Simulation summary

Ag₂GaAlO₄ (Pc, No. 7) was studied in HSE06@PBE, where its theoretical band gap E_g equals 2.0 eV.
Within HSE03, MgSc4P4O (P-43m) is found to have a theoretical band gap E_g of 0.5 eV.
ZrTa₄C₅ (R3̄m, No. 166) (P = 15 GPa) was studied in GGA-PBEsol, where its theoretical band gap E_g equals 0.0 eV.
Within GGA-PBEsol, Ag₄VO₄ (I4̄, No. 82) is found to have a theoretical band gap E_g of 0.0 eV.
baddeleyite (zirconia) (uniaxial [001] strain of +2%, laterally clamped) was studied in GGA-PBE, where its theoretical band gap E_g equals 3.6 eV. In the lab, unstrained ZrO2 (P21/c) shows a band gap of 5.5 eV.
In2Ga2SSe3 (P3m1) (-3% uniaxial strain along [11-20], other dimensions held) was studied in r2SCAN+D4, where its theoretical band gap E_g equals 1.1 eV.
Within HSE06, Pb2SnTiO6 (R3m) (-1% biaxial strain in the (0001) plane) is found to have a theoretical band gap E_g of 4.1 eV.
Within GGA-PBEsol, Zr₃GeO₈ (Amm2, No. 38) (with the lattice vectors of Zr₃HfO₈) is found to have a theoretical band gap E_g of 2.2 eV.
Within HSE06@PBE, NaLiIr₂O₄ (P2/m, No. 10) is found to have a theoretical band gap E_g of 2.9 eV.
Within GGA-PBE, ZrTiPb2 (Pmma) (+3% uniaxial strain along [100]) is found to have a theoretical band gap E_g of 0.0 eV.
Within GW (G0W0@PBE), In₃GaSe₃S (P3m1, No. 156) is found to have a theoretical band gap E_g of 1.3 eV.
Ga₂O₃ (gallium oxide) (R3̄, No. 148) (-1.2% uniaxial deformation along [0001]) was studied in GGA-PBE, where its theoretical band gap E_g equals 2.8 eV. As measured, unstrained Ga2O3 (β, C2/m) has a band gap of 5.0 eV.
Within r²SCAN, PbSrTi2O6 (P4mm) is found to have a theoretical band gap E_g of 2.2 eV. As measured, Pb0.5Sr0.5TiO3 (alloy) has an optical gap of 3.55 eV (film).
In3AlP2As2 (Cm) was studied in HSE06@PBE, where its theoretical band gap E_g equals 1.3 eV.
Within PBE0@PBE, PbGe₃SSe₃ (Pm, No. 6) is found to have a theoretical band gap E_g of 1.7 eV.
Within GGA-PBEsol, Sc₂InAl₂N₅ (R3̄m, No. 166) ((0001) in-plane biaxial strain of +3%) is found to have a theoretical band gap E_g of 0.8 eV.
InAlSb₂ (P3m1, No. 156) was studied in GGA-PBE, where its theoretical band gap E_g equals 0.2 eV.
TaSnSe₄ (P3̄m1, No. 164) (with the lattice vectors of VSnSe₄) was studied in GGA-PBE, where its theoretical band gap E_g equals 0.0 eV.
Nb₂O₅ (niobium pentoxide) (I4/mmm, No. 139) was studied in revPBE, where its theoretical band gap E_g equals 0.8 eV. Measurements on Nb2O5 (phase not stated) find a band gap of 3.4 eV (approximate).
Within GW (G0W0@PBE), GaAl₂Sb₃ (P3m1, No. 156) (-2.4% uniaxial deformation along [0001]) is found to have a theoretical band gap E_g of 0.6 eV.
Within GGA-PBE, Ti₃SnO₈ (C2/m, No. 12) ((001) in-plane biaxial strain of -1.2%) is found to have a theoretical band gap E_g of 1.8 eV.
LuAgTa₄O₁₂ (P1̄, No. 2) was studied in HSE06+D3(BJ)-ATM, where its theoretical band gap E_g equals 3.9 eV.
LaBiAl2O6 (I-42m) (-1.5% uniaxial strain along [001]) was studied in HSE06@PBE, where its theoretical band gap E_g equals 4.0 eV.
Ti₃MoSi₂C₆ (C2, No. 5) (+2% equibiaxial strain in (001), other strain components zero) was studied in GGA-PBEsol, where its theoretical band gap E_g equals 0.0 eV.